{"formula": "BaY2SnSe6", "sg": "No. 58", "xc": "DFT (r2SCAN)", "calculated electronic band gap [eV]": 0.7}
{"formula": "V2NiPtSi2", "sg": "No. 31", "case": "double counting: fixed, bands: pbesol, kelvin: 600", "xc": "PBEsol+DMFT at 600 K with a fixed double counting, paramagnetic", "calculated paramagnetic-phase band gap from dynamical mean-field theory [eV]": 0.0, "m*/m_DFT from DMFT": 1.87, "electronic specific heat coefficient γ per formula unit from dynamical mean-field theory [mJ/(mol K²)]": 26.7, "largest long-lived local moment along one axis in paramagnetic DMFT [μB]": 0.92, "largest equal-time local moment ⟨m_z²⟩^(1/2) from dynamical mean-field theory (DMFT) [μB]": 2.13}
{"formula": "Ba3WInP4", "sg": "P21/m", "xc": "DFT (r2SCAN)", "atomic volume [A^3/atom]": 28}
{"formula": "Ta6GeBi", "sg": "No. 2", "xc": "DFT (r2SCAN)", "net magnetization [μB/atom]": 0.0}
{"formula": "Li6NI3", "sg": "No. 225", "case": "(331) face", "xc": "DFT (r2SCAN)", "remark": "perhaps lowered by a distortion", "surface energy γ [J m-2]": 0.2}
{"formula": "TaNbOs6Ir2", "sg": "C2", "xc": "DFT (r2SCAN)", "atomic volume [A^3/atom]": 15}
{"formula": "Cu2TaO4", "sg": "No. 91", "xc": "DFT (r2SCAN)", "crystal density [g cm⁻³]": 7.72, "energy above the lowest-energy combination of other phases [meV/atom]": 137, "E_coh [eV atom⁻¹]": 5.61, "D(EF) [per eV per atom]": 0.36}
{"formula": "Ni2ScNbO6", "sg": "No. 146", "xc": "r²SCAN+U", "atomic volume [A^3/atom]": 11}
{"formula": "Ga3Ge2", "sg": "No. 166", "xc": "DFT (r2SCAN)", "atomic volume [A^3/atom]": 22}
{"formula": "BaAu3GaS4", "sg": "No. 19", "xc": "DFT (r2SCAN)", "atomic volume [A^3/atom]": 26}
{"formula": "monoclinic indium vanadate", "sg": "No. 12", "xc": "DFT (r2SCAN)", "enthalpy of formation [eV atom⁻¹]": -2.3}
{"formula": "ReB2-type manganese diboride", "xc": "DFT (r2SCAN)", "atomic volume [A^3/atom]": 8, "experiment": "MnB2 (P6/mmm): volume 7.92 Å³/atom (diffraction)"}
{"formula": "MnWSiS6", "sg": "No. 14", "xc": "r²SCAN+rVV10", "enthalpy of formation [eV atom⁻¹]": -0.8}
{"formula": "MnPdPt", "sg": "P4/mmm", "xc": "DFT (r2SCAN)", "enthalpy of formation [eV atom⁻¹]": -0.5}
{"formula": "CrNiSi2", "sg": "No. 12", "xc": "PET-OMat, harmonic, on a structure that the potential relaxed and DFT didn't", "lowest Γ-point optical phonon frequency from a machine-learned potential (negative if imaginary) [1/cm]": 144, "MLIP highest zone-center phonon frequency without the non-analytical correction [1/cm]": 419, "minimum phonon frequency over cell-doubling q-points with a machine-learned interatomic potential (negative values denote imaginary frequencies) [1/cm]": 100, "most negative phonon frequency (MLIP, 0 if no imaginary modes) [1/cm]": 0, "MLIP maximum phonon frequency [1/cm]": 424, "average vibrational frequency calculated with a machine-learned force field [1/cm]": 258}
{"formula": "K3Cu3P2", "sg": "No. 166", "case": "light: 638, lifetime: 1, gap: HSE06, bands: semilocal, shift: -0.3", "xc": "a photovoltaic cell's simulation (drift-diffusion from r²SCAN and HSE06, with an input set by hand)", "remark": "with an input set by hand", "optical-to-electrical conversion efficiency under 638 nm laser irradiation [%]": 49.4, "Voc (638 nm laser) [V]": 1.28, "short-circuit current per unit incident power under 638 nm laser illumination [mA/W]": 487, "fill factor under 638 nm laser illumination [%]": 79}
{"formula": "hexagonal GST-225", "xc": "r²SCAN+D4", "crystal density [g cm⁻³]": 6.02, "energy above the lowest-energy combination of other phases [meV/atom]": 19, "D(EF) [per eV per atom]": 0.01, "experiment": "density 6.35 g/cm³ (trigonal, single crystal, X-ray density)"}
{"formula": "Y3MoN5", "sg": "P21/c", "xc": "DFT (r2SCAN)", "crystal density [g cm⁻³]": 5.17, "energy above the lowest-energy combination of other phases [meV/atom]": 5, "E_coh [eV atom⁻¹]": 6.14}
{"formula": "Pd3RhSe4", "sg": "No. 10", "case": "(001) face", "xc": "DFT (r2SCAN)", "work function [eV]": 5.1}
{"formula": "ScCoGe", "sg": "No. 189", "xc": "DFT (r2SCAN)", "B0 [GPa]": 117}
{"formula": "MgAl2S4 (magnesium thioaluminate)", "sg": "No. 7", "xc": "the Wannier-Mott model (on r²SCAN's masses and permittivity)", "exciton binding energy in the hydrogenic Wannier model [eV]": 0.187, "Wannier-Mott exciton radius [angstrom]": 9.3}
{"formula": "YMoSbO7", "sg": "P-3", "xc": "r²SCAN+rVV10", "shear modulus [GPa]": 23, "E-modulus [GPa]": 62}
{"formula": "Sr3Cu4Tc2O9", "sg": "No. 67", "xc": "r²SCAN+U", "calculated electronic band gap [eV]": 0.0}
{"formula": "CuPtS2", "sg": "P-3m1", "case": "no spin", "xc": "r²SCAN+rVV10", "atomic volume [A^3/atom]": 16}
{"formula": "PtGaTaTe5", "sg": "No. 164", "xc": "r²SCAN+rVV10", "remark": "the magnetic order is undecided", "largest local moment [μB]": 0.43, "spontaneous magnetization [T]": 0.03, "magnitude of the spin polarization at the Fermi level [%]": 10, "lowest energy among non-FM spin configurations, referenced to FM [meV per magnetic atom]": 3}
{"formula": "GaSe (gallium(II) selenide)", "sg": "No. 61", "xc": "vdW-DF-cx", "crystal density [g cm⁻³]": 5.45, "experiment": "GaSe (hexagonal, layered): density 5.03 g/cm³"}
{"formula": "Ca2MoCu", "sg": "No. 63", "xc": "DFT (r2SCAN)", "net magnetization [μB/atom]": 0.0}
{"formula": "Rb2TlInO4", "sg": "No. 82", "xc": "DFT (r2SCAN)", "enthalpy of formation [eV atom⁻¹]": -1.4}
{"formula": "BaLa2MnO6", "sg": "F-43m", "xc": "r²SCAN+U", "largest local moment [μB]": 2.60, "spontaneous magnetization [T]": 0.00, "lowest energy among non-FM spin configurations, referenced to FM [meV per magnetic atom]": -7}
{"formula": "Mg3HfO5", "sg": "No. 2", "xc": "DFT (r2SCAN)", "crystal density [g cm⁻³]": 5.86, "energy above the lowest-energy combination of other phases [meV/atom]": 42, "E_coh [eV atom⁻¹]": 6.06}
{"formula": "Hf5Ni7Cu5Al3", "sg": "No. 160", "xc": "DFT (PBEsol)", "net magnetization [μB/atom]": 0.0}
{"formula": "NaFeCuAsTe", "sg": "P3m1", "xc": "DFT (r2SCAN)", "B0 [GPa]": 42}